Q: What does DFT-HSE06 give for KGa3 [I-4m2]?
A: The calculated band gap is 0.6 eV.

Task: estimate the DFT-r2SCAN result for Ta2NbC2 [R-3m].
Answer: calculated band gap 0.0 eV

Q: What does DFT-HSE06 give for InCr4S8 [F-43m]?
A: The calculated band gap is 0.0 eV.

Q: What does DD-r²SCANH with spin-orbit coupling give for TiSn2O4 [P42/mbc]?
A: The calculated band gap is 2.3 eV.
As measured, TiSn2O4 (P42/mbc) has a band gap of 1.5 eV (powder, surface photovoltage spectroscopy).

Q: What does r²SCAN+rVV10 give for LiNdBi [Pnma] (remark: 4f levels left out)?
A: The calculated band gap is 0.0 eV.

Q: What does r²SCAN+rVV10 give for CeNiSi2 [Cmcm]?
A: The calculated band gap is 0.0 eV.
In the lab, CeNiSi2 (Cmcm) shows a band gap of 0 eV (a metal, no gap).

Q: What does DFT-HSE06 give for AlGeTe [R-3m]?
A: The calculated band gap is 1.3 eV.

Task: estimate the DFT-HSE06 result for wurtzite ZnS.
Answer: calculated band gap 3.5 eV
In the lab, it shows a band gap of 3.91 eV (2H, 2 K, gap at Gamma).

Task: estimate the DFT-HSE06 result for BaIrAgH6 [F-43m].
Answer: calculated band gap 4.4 eV

Task: estimate the r²SCANh result for ordered Y2TiSn0.75Ge0.25O7 [P2/m].
Answer: calculated band gap 4.3 eV

Q: What does DFT-HSE06 give for LiCaAs [Pnma]?
A: The calculated band gap is 1.8 eV.

Task: estimate the HSEsol result for Cs16SrHg7I8Br24 [Cm].
Answer: calculated band gap 3.5 eV

Q: What does DFT-HSE06 give for α′-Ga2S3 [Cc]?
A: The calculated band gap is 3.0 eV.
In the lab, Ga2S3 (Cc) shows a band gap of 3.4 eV.

Q: What does DFT-HSE06 give for Au2SnO3 [P212121]?
A: The calculated band gap is 1.0 eV.

Task: estimate the DFT-HSE06 result for SmInS3 [R3c] (remark: 4f levels left out).
Answer: calculated band gap 2.6 eV

Q: What does PBE0 give for Na2Ca3Si3O10 [C2/c]?
A: The calculated band gap is 6.9 eV.

Task: estimate the r²SCAN+U+rVV10 result for MnSnI4 [C2/m].
Answer: calculated band gap 2.3 eV

Task: estimate the G0W0 with spin-orbit coupling result for Ca2CdSe3 [Cc].
Answer: calculated band gap 3.8 eV

Q: What does r²SCAN+rVV10 give for Bi24CrSb7Te48 [Cm]?
A: The calculated band gap is 0.6 eV.

Task: estimate the PBE0 result for Zn7Hf8SbF48 [P-1].
Answer: calculated band gap 3.1 eV

Q: What does DFT-HSE06 give for MgS2O7 [P212121]?
A: The calculated band gap is 7.7 eV.

Q: What does DFT-r2SCAN give for K3NaW2O8 [C2/c]?
A: The calculated band gap is 5.6 eV.

Task: estimate the DD-r²SCANH with spin-orbit coupling result for LuBi2O4Cl [P4/mmm].
Answer: calculated band gap 2.9 eV

Q: What does DFT-HSE06 give for Sr3Ga2O6 [P1]?
A: The calculated band gap is 4.5 eV.

Task: estimate the DFT-r2SCAN result for TcMn4Ge3 [P-31m].
Answer: calculated band gap 0.0 eV

Q: What does DFT-HSE06 give for CsSnIO6 [P312]?
A: The calculated band gap is 4.3 eV.

Q: What does DFT-r2SCAN give for ErNiGeSi2 [Cmmm] (remark: 4f levels left out)?
A: The calculated band gap is 0.0 eV.

Q: What does DD-r²SCANH with spin-orbit coupling give for Sr3AlO4F [I4/mcm]?
A: The calculated band gap is 7.7 eV.

Q: What does DFT-r2SCAN give for LaIr4In6 [I-42m]?
A: The calculated band gap is 0.0 eV.

Task: estimate the r²SCAN+rVV10 result for TlBi2Te4 [R-3m].
Answer: calculated band gap 0.0 eV

Task: estimate the DFT-HSE06 result for Na2Mg(SO3)2·2H2O [P-1].
Answer: calculated band gap 6.7 eV

Task: estimate the DFT-HSE06 result for Cu2GeTeS2 [Cc].
Answer: calculated band gap 0.6 eV